DFT results

InGaAl2B2Sb6 [Cm]; HISS; volume 25.9 Å³ per atom
Rb2HgSe [Fm-3m]; vdW-DF; formation energy -1.08 eV per atom
InBNP [P3m1], external pressure of 7.5 GPa; hybrid DFT (HSE06); change in volume -4.669 %
AlVO4 [F-43m], +2% biaxial strain in (001), no Poisson relaxation; DFT-PBEsol; energy relative to the unstrained cell 9.892 meV/atom; mean in-plane stress, positive in tension 3.776 GPa
Ca2SnO4 [Pbam], ε_biax = -1.5% in the (001) plane; PET-MAD-S 1.6 (machine-learned potential); volume 12.8 Å³ per atom; vs experiment: unstrained Ca2SnO4 (Pbam): volume = 13.02 Å³/atom (diffraction)
Ta3Nb4 [I4/mmm], ε_biax = -0.8% in the (001) plane; PET-OMAD-S (machine-learned potential) (remark: without LO-TO splitting); highest zone-center phonon 195 cm⁻¹
Ta4W2Mo3 [P-3m1]; HSE03; computed band gap 0.00 eV
HgBe7S5Se3 [P3m1]; DFT (r2SCAN); hole mass (harmonic mean over directions) 0.745 m_e
ZrTa3SiGe3Te4 [Cm]; SOGGA11 (remark: doubtful: it includes the strain energy of another functional's geometry); energy of mixing from ZrTa3Si4Te4 and ZrTa3Ge4Te4 in the I4mm structure 1.813 meV/atom
Sr4Sb2O [I4mm], fixed Sr4Bi2O cell; DFT (r2SCAN) (remark: without LO-TO splitting); highest zone-center phonon 275 cm⁻¹
TiRhNi2 [P4/mmm]; MACE-MPA-0 (machine-learned potential); highest zone-centre vibration of the computed cell 261.9 cm⁻¹
face-centered cubic Ir; DFT (r2SCAN); lattice constant a 3.844 Å; density 22.48 g/cm³; mean distance to the nearest neighbour 2.718 Å; shortest distance from Ir to its first shell of neighbours 2.718 Å; longest distance from Ir to its first shell of neighbours 2.718 Å; vs experiment: a = 3.84 Å (fcc, 298 K), density = 22.5 g/cm³ (given as specific gravity)
Ni2AlSi [Fm-3m]; r²SCAN+rVV10; volume 11.1 Å³ per atom
Ba2CuNiO4 [C2/m]; hybrid DFT (HSE06); computed band gap 2.99 eV
Cd3Se2Te [P3m1]; DFT (r2SCAN); density 5.579 g/cm³; mean distance to the nearest neighbour 2.683 Å; lattice constant a 4.438 Å; lattice constant c 10.87 Å; mean distance from the Cd site to its 4 nearest neighbours 2.720 Å
TiIrCuGa [F-43m]; DFT (r2SCAN); formation energy -0.56 eV per atom